Crystal, Symmetry, Case, Functional, Remark, Result, expt.
galena (lead monosulfide), Fm-3m, "Mg(Pb), with 12.5% magnesium", hybrid DFT (HSE06), -, calculated widest gap near the Fermi level 0.776 eV; calculated gap between filled and empty levels 0.776 eV, undoped PbS (Fm-3m): band gap = 0.41 eV (bulk)
Cd4Zn2S5Te, Cm, "neutral Te(Cd) (site 3 of 4), calculated in a cell of 24 atoms", hybrid DFT (HSE06), -, calculated widest gap near the Fermi level 1.174 eV; calculated gap between filled and empty levels 1.174 eV, -
germanium carbide, P-6m2, "Sn(Ge) (3-fold site), 1 out of 16", TASK, -, calculated widest gap near the Fermi level 0.955 eV; calculated gap between filled and empty levels 0.955 eV, -
MgS, Pmmn, -, r²SCAN+D4, -, calculated widest gap near the Fermi level 4.002 eV; calculated gap between filled and empty levels 4.002 eV, -
Zr3Ge2SiN8, Imm2, "neutral Si interstitial, 28-atom cell", hybrid DFT (HSE06), "doubtful: the cells may differ in a second way, such as a distortion that only some of them made, so their differences needn't come from the stated change", calculated widest gap near the Fermi level 1.462 eV; calculated gap between filled and empty levels 1.462 eV, -
Li2BaMnV2O8, P-3, "neutral Vac(O) (4-fold site), calculated in a cell of 42 atoms", B3LYP, -, calculated widest gap near the Fermi level 2.479 eV; calculated gap between filled and empty levels 2.479 eV; net spin moment of the cell 15 μB; largest spin moment on one atom 4.320 μB, -
diaboleite (H4Pb2CuO4Cl2), -, "S(Cl) (1-fold site), 1 out of 4", hybrid DFT (HSE06), -, calculated widest gap near the Fermi level 1.071 eV; calculated gap between filled and empty levels 1.071 eV; net spin moment of the cell 3 μB; largest spin moment on one atom 0.822 μB, -
wurtz-stannite Ag2CdSiS4, -, "Pt(Cd), 1 out of 4", hybrid DFT (HSE06), -, calculated widest gap near the Fermi level 1.174 eV; calculated gap between filled and empty levels 1.174 eV, "undoped Ag2CdSiS4 (Pmn21): band gap = 2.56 eV (powder, diffuse reflectance)"